DFT results

Within PET-OMat-S (machine-learned potential), GaAs (under biaxial strain of +1.5% in the (111) plane) is found to have a cell volume per atom of 24.4 Å³/atom. Experiment gives unstrained GaAs (F-43m) a volume of 22.59 Å³/atom (diffraction).
Within GFN1-xTB (tight binding), graphite (C) (#194) (under biaxial strain of -0.5% in the (0001) plane) is found to have a cell volume per atom of 8.5 Å³/atom. In experiments on unstrained C (P63/mmc), the volume is 8.82 Å³/atom (diffraction).
body-centered cubic Na (at a pressure of 4 GPa) was studied in revTPSS, where its cell volume per atom equals 27.3 Å³/atom. Experiment gives Na (Im-3m) at ambient pressure a volume of 37.71 Å³/atom (5 K, diffraction).
Within PBEsol, alpha-BeSO₄ is found to have a cell volume per atom of 11.9 Å³/atom. As measured, BeSO4 (I-4) has a volume of 11.59 Å³/atom (diffraction).
tetragonal KLiSe (#129) was studied in SCAN, where its cell volume per atom equals 24.2 Å³/atom. Experiment gives it a volume of 24.62 Å³/atom (diffraction).
cubic ZnS (-0.8% [111] uniaxial strain) was studied in PW91, where its cell volume per atom equals 20.1 Å³/atom. When unstrained ZnS (F-43m) is measured, the volume is 20.51 Å³/atom (diffraction).
Within PET-MAD-S 1.6 (machine-learned potential), tetragonal AlBN₂ (#115) is found to have a cell volume per atom of 8.0 Å³/atom.
CsCl-type RhIn (Pm-3m) was studied in revPBE, where its cell volume per atom equals 17.5 Å³/atom. When it is measured, the volume is 16.32 Å³/atom (diffraction).
Within PET-MAD-S 1.6 (machine-learned potential), B2AsSb (P-4m2) (+3.6% biaxial strain in the (001) plane) is found to have a cell volume per atom of 16.6 Å³/atom.
zinc-blende BP (#216) was studied in r²SCAN, where its cell volume per atom equals 11.6 Å³/atom. Experimentally, BP (F-43m) has a volume of 11.68 Å³/atom (diffraction).
zinc-blende AlP was studied in RPBE, where its cell volume per atom equals 21.0 Å³/atom.
Within PET-OMAD-S (machine-learned potential), perovskite-type LuRh₃B is found to have a cell volume per atom of 14.0 Å³/atom. Experiment gives it a volume of 14.16 Å³/atom (diffraction).